First-principles data

| Compound | Space group | System | Theory | Remark | Result | measured |
|---|---|---|---|---|---|---|
| zinc-blende GaSb | F-43m | at 4 GPa | WC | - | calculated band gap 0.15 eV | GaSb (zinc blende, F-43m) at ambient pressure: band gap 0.72 eV (300 K, optical absorption) |
| Al3Mn | Pm-3m, No. 221 | - | PBEsol | - | density of states within about 0.2 eV of the Fermi level 0.520 states/eV per atom; mean Fermi velocity 4.282 10⁵ m/s; spin polarisation near the Fermi level -35.47 %; shear modulus (Hill average) 72.69 GPa; Young's modulus (Hill average) 181.2 GPa; elastic constant C11 196.3 GPa | - |
| B2 PdAl | Pm-3m | +1% biaxial strain in the (110) plane | PBE | without LO-TO splitting | top optical phonon 229 cm⁻¹ | - |
| BiCu | P63/mmc | - | PBE | doubtful | Drude plasma energy (along c) 8.004 eV | - |
| delafossite AgLuO2 | - | at 1.5 GPa | PBEsol | - | volume 15.2 Å³ per atom | - |
| Zr4CAs4 | I4/mmm, No. 139 | - | MACE-MPA-0+D3(BJ) (machine-learned potential) | - | volume 25.4 Å³ per atom | - |
| Rh3Si2 | P-3m1, No. 164 | +1.5% biaxial strain in the (10-10) plane | PBEsol | - | volume 14.0 Å³ per atom | - |
| CrB-type AlHf | - | - | PBE | - | density of states within about 0.2 eV of the Fermi level 0.561 states/eV per atom; mean Fermi velocity 4.734 10⁵ m/s | - |
| CrInBaO4 | P-6, No. 174 | - | PBE+U | - | energy of formation -2.34 eV per atom | - |
| perovskite caesium cadmium fluoride | - | -2% biaxial strain in the (001) plane | PBEsol | doubtful | hole mass (harmonic mean over directions) 0.978 m_e | - |
| tin(II) oxide (SnO) | - | sheet | LDA | - | ionization potential 5.77 eV | - |
| BaNa2Si4 | Ima2, No. 46 | - | r2SCAN+D4 | - | energy of formation -0.22 eV per atom | - |
| WNbTe4 | P-6m2, No. 187 | - | LDA (VWN) | - | density of states within about 0.2 eV of the Fermi level 0.574 states/eV per atom | - |
| IrNiSi | Pnma | - | PBE | - | volume 12.5 Å³ per atom | - |
| dicobalt germanide (Co2Ge) | P6_3/mmc, No. 194 | at 16 GPa | PBEsol | - | density of states within about 0.2 eV of the Fermi level 0.928 states/eV per atom | - |
| NiCrB8 | C2/m, No. 12 | - | PET-OMat-S (machine-learned potential) | - | lowest optical phonon at the zone centre (negative if imaginary) 165.7 cm⁻¹ | - |